Computed values

When Bi substituting for Mo in W2TiMoS8 [P3m1] (1 in every 4 substituted) is calculated with r2SCAN+D3(BJ), the lattice parameter along the a axis is 3.252 Å, the lattice constant c is 24.44 Å, the average distance from the dopant site to its 6 nearest neighbors is 2.602 Å and the relative change in volume per atom is 2.614 %.
Measurements on Ba2MnS3 (Pnma) find a = 8.814, b = 4.302, c = 17.048 Å (diffraction, on the paper's own axes). When Ba2MnS3 [Pnma] is calculated with r²SCAN (remark: not the ground state), the lattice parameter along the a axis is 8.855 Å, the unit-cell parameter b is 4.333 Å and the lattice constant c is 17.17 Å.
When Sn substituting for Al (site 2 of 4) in BaCa3Al8 [Cm] (1 in every 24 substituted) is calculated with r²SCAN, the lattice parameter along the a axis is 9.931 Å, the unit-cell parameter b is 5.732 Å, the lattice constant c is 10.09 Å, the average distance from the dopant site to its 6 nearest neighbors is 2.938 Å and the relative change in volume per atom is 0.994 %.
We ran HSE06 on Ca2NiTe4O10Cl2 [P-1] and found that its lattice parameter along the a axis is 5.501 Å, its unit-cell parameter b is 7.185 Å and its lattice constant c is 8.774 Å.
When Al2AsSb [Fdd2] is calculated with HSE06, the lattice parameter along the a axis is 8.380 Å, the unit-cell parameter b is 8.381 Å, the lattice constant c is 11.80 Å, the density is 4.016 g/cm^3, the mean nearest-neighbour distance is 2.521 Å and the mean interatomic distance between arsenic and its 4 nearest neighbouring atoms is 2.477 Å.
We ran GGA-PBEsol on Cs3RbK2Sb2 [P3m1] and found that its lattice parameter along the a axis is 6.147 Å, its lattice constant c is 11.67 Å, its density is 3.506 g/cm^3, its mean nearest-neighbour distance is 3.704 Å and its minimum nearest-neighbour distance is 3.549 Å.
When Au substituting for Ni in La2Ni2Ga [P4/mbm] (1 in 12) is calculated with r²SCAN, the lattice parameter along the a axis is 7.495 Å, the lattice constant c is 3.876 Å, the average distance from the dopant site to its 9 nearest neighbors is 3.049 Å and the relative change in volume per atom is 2.998 %.
When Ca substituting for Sr (3-fold site) in Sr2ZnAsBi [P-1] (1 in every 12 substituted) is calculated with r²SCAN, the lattice parameter along the a axis is 4.528 Å, the unit-cell parameter b is 7.713 Å, the lattice constant c is 9.525 Å, the average distance from the dopant site to its 3 nearest neighbors is 2.938 Å and the relative change in volume per atom is -0.891 %.
We ran r²SCAN on Ti4BiN2S [P-6m2] and found that its lattice parameter along the a axis is 3.249 Å and its lattice constant c is 12.03 Å.
We ran GGA-PBEsol on CmAs [Fm-3m] and found that its lattice parameter along the a axis is 5.819 Å, its density is 10.85 g/cm^3, its mean nearest-neighbour distance is 2.910 Å and its minimum nearest-neighbour distance is 2.910 Å.
We ran r²SCAN on lithium titanium pyrophosphate [P21] and found that its lattice parameter along the a axis is 4.917 Å, its unit-cell parameter b is 8.206 Å and its lattice constant c is 7.005 Å.
When NbMo7 [R-3m] is calculated with r²SCAN, the lattice parameter along the a axis is 8.954 Å and the lattice constant c is 10.98 Å.
When Cs2AgAs [Cmcm] is calculated with r²SCAN, the lattice parameter along the a axis is 11.18 Å, the unit-cell parameter b is 8.185 Å and the lattice constant c is 6.467 Å.
When P substituting for S (site 3 of 3) in Zn5S3Te2 [R3m] (1 in every 12 substituted) is calculated with r²SCAN, the lattice parameter along the a axis is 3.998 Å, the lattice constant c is 49.64 Å, the average distance from the dopant site to its 4 nearest neighbors is 2.301 Å and the relative change in volume per atom is -0.484 %.
When Rh2ZnIn2 [P4/mbm] is calculated with r²SCAN, the lattice parameter along the a axis is 6.532 Å and the lattice constant c is 4.031 Å.
We ran r²SCAN on Zn substituting for Cu in Cu3TaS3Te [R3m] (1 in every 12 substituted) and found that its lattice parameter along the a axis is 8.068 Å, its lattice constant c is 9.407 Å, its average distance from the dopant site to its 6 nearest neighbors is 2.612 Å and its relative change in volume per atom is 0.451 %.
We ran r²SCAN on Ni4Au2Ag3 [C2/m] and found that its lattice parameter along the a axis is 8.360 Å, its unit-cell parameter b is 3.900 Å, its lattice constant c is 8.143 Å, its density is 12.32 g/cm^3, its mean nearest-neighbour distance is 2.656 Å and its β angle of the conventional unit cell is 104.7 deg.
We ran r²SCAN on Cd substituting for Ga (5-fold site) in Ba2ZnGa3Al4 [C222] (1 in every 9 substituted) and found that its lattice parameter along the a axis is 6.395 Å, its unit-cell parameter b is 6.408 Å, its lattice constant c is 11.13 Å, its average distance from the dopant site to its 5 nearest neighbors is 2.780 Å and its relative change in volume per atom is 1.296 %.
When In5Se8 [I-4m2] is calculated with r²SCAN, the lattice parameter along the a axis is 7.735 Å and the lattice constant c is 11.95 Å.
We ran r²SCAN on La2YFe9 [R-3m] and found that its lattice parameter along the a axis is 5.216 Å and its lattice constant c is 25.10 Å.
Experiment gives EuFCl (P4/nmm) a = 4.098 Å (PbFCl type). When EuFCl [P4/nmm] is calculated with GGA-PBEsol, the lattice parameter along the a axis is 4.020 Å, the lattice constant c is 6.909 Å, the density is 6.139 g/cm^3, the mean nearest-neighbour distance is 2.651 Å and the minimum nearest-neighbour distance is 2.473 Å.
We ran GGA-PBEsol on Pt substituting for Ni in MgNiSi3 [C2/m] (1 in 10) and found that its lattice parameter along the a axis is 3.756 Å, its unit-cell parameter b is 21.36 Å, its lattice constant c is 3.828 Å, its average distance from the dopant site to its 5 nearest neighbors is 2.382 Å and its relative change in volume per atom is 1.190 %.
When Ta substituting for Zr in ZrIrPdAl [F-43m] (1 in 8) is calculated with r²SCAN, the lattice parameter along the a axis is 6.366 Å, the average distance from the dopant site to its 8 nearest neighbors is 2.687 Å and the relative change in volume per atom is -0.502 %.
When Au2AgSn4 [R-3m] is calculated with r²SCAN, the lattice parameter along the a axis is 4.549 Å and the lattice constant c is 28.16 Å.
When Bi substituting for Ge in Ag2GeS3 [Cmc21] (1 in 6) is calculated with r²SCAN, the lattice parameter along the a axis is 11.76 Å, the unit-cell parameter b is 6.954 Å, the lattice constant c is 6.678 Å, the average distance from the dopant site to its 4 nearest neighbors is 2.649 Å and the relative change in volume per atom is 1.618 %.
We ran r²SCAN on Pb substituting for In (site 2 of 2) in KInCl3 [R-3] (25% Pb doping) and found that its lattice parameter along the a axis is 7.789 Å, its average distance from the dopant site to its 6 nearest neighbors is 2.913 Å and its relative change in volume per atom is -0.106 %.
When Co2PtTe4 [I41/amd] is calculated with r²SCAN, the lattice parameter along the a axis is 7.602 Å and the lattice constant c is 10.73 Å.
When SrTiSi2O7 [Cmcm] is calculated with HSE06, the lattice parameter along the a axis is 5.354 Å, the unit-cell parameter b is 14.56 Å and the lattice constant c is 7.080 Å.
We ran r²SCAN on Zr2Ir2NiCuAl2 [P-4m2] and found that its lattice parameter along the a axis is 4.419 Å and its lattice constant c is 6.280 Å.
When Pt substituting for Cr in B1 chromium(III) nitride (1 in every 16 substituted) is calculated with r²SCAN (remark: not the ground state), the lattice parameter along the a axis is 4.205 Å, the average distance from the dopant site to its 6 nearest neighbors is 2.134 Å and the relative change in volume per atom is 1.606 %.
When Hf2In4Ga [P4/mbm] is calculated with r²SCAN, the lattice parameter along the a axis is 10.10 Å, the lattice constant c is 3.041 Å, the density is 9.478 g/cm^3, the mean nearest-neighbour distance is 2.941 Å and the minimum nearest-neighbour distance is 2.856 Å.
When SnSe (Pnma) is measured, a = 11.516, b = 4.151, c = 4.446 Å (295 K, powder XRD, on the paper's own axes) and the density is 6.18 g/cm³ (orthorhombic). When α-tin(II) selenide [Pnma] is calculated with rev-vdW-DF2, the lattice parameter along the a axis is 11.66 Å, the unit-cell parameter b is 4.205 Å, the lattice constant c is 4.431 Å, the density is 6.042 g/cm^3, the mean nearest-neighbour distance is 2.775 Å and the mean interatomic distance between tin and its 3 nearest neighbouring atoms is 2.817 Å.